Computed values

ZnHgMg2Te4 (space group Pmm2, no. 25), (100) biaxial strain, ε∥ = +1.6%, ε⊥ = 0 by r2SCAN meta-GGA (remark: doubtful) => static dielectric constant 12
In2AuBaGe (space group I4mm, no. 107), using the BaAuAl2Ge cell parameters by DFT-LDA => density of states within about 0.2 eV of the Fermi level 0.288 states/eV per atom
Sc3YS4 (space group Pm-3m, no. 221) by GGA-PBEsol => formation energy -2.0 eV/atom
ScLiTe2 (space group R-3m, no. 166) by PET-MAD-S 1.6 (machine-learned potential) => shear modulus (Hill average) 22.08 GPa, Young's modulus (Hill average) 55.59 GPa, elastic constant C11 78.09 GPa, elastic constant C12 22.86 GPa, elastic constant C13 22.08 GPa, elastic constant C33 58.75 GPa
Pt3Zn (space group Cmmm) by DFT-LDA => calculated band gap 0.0 eV
Zr2Nb2AlGa (space group Cmcm) by HSE12s (remark: doubtful: the cell and its end members may not have kept one structure) => energy of mixing from ZrNbGa and ZrNbAl in the I4/mmm structure 1.620 meV/atom
KAg2SbSe4 (space group I-42m), +1% biaxial strain in the (100) plane by HISS => calculated smallest direct gap 2.296 eV, energy relative to the unstrained cell 0.461 meV/atom, mean in-plane stress, positive in tension 0.254 GPa
tetragonal FeSi2, (001) biaxial strain, ε = -2.4% by HISS => lowest optical phonon at the zone centre (negative if imaginary) 253.9 cm⁻¹
SnPt2Y2 (space group Immm, no. 71) by HSE06 hybrid DFT (remark: without LO-TO splitting) => highest zone-center phonon 186 cm-1
SnGeSi (space group P-1, no. 2) by HSE06 hybrid DFT => calculated band gap 0.5 eV
BAl3Sb4 (space group R3m) by TASK => density of states within about 0.2 eV of the Fermi level 0.020 states/eV per atom
ScCo2Sn (space group Fm-3m), +3% biaxial strain in the (001) plane by HSE06 hybrid DFT (remark: doubtful) => volume 17 Å³/atom [lab value: unstrained ScCo2Sn (Fm-3m): volume 14.81 Å³/atom (diffraction)]
β-W by MACE-MPA-0 (machine-learned potential) => lowest optical phonon at the zone centre (negative if imaginary) 71.03 cm⁻¹
luzonite-type Ga3InN4 by r2SCAN meta-GGA => bulk modulus 178 GPa
CrN (space group P-62m) by HSE06 hybrid DFT => density of states within about 0.2 eV of the Fermi level 0.265 states/eV per atom, spin polarisation near the Fermi level 48.25 %, largest spin moment on one atom 1.605 μB [lab value: CrN (orthorhombic, Pnma): ordered moment 2.4 μB (for Cr)]
SiGe3 (space group I-42d) by GGA-PBEsol => calculated band gap 0.4 eV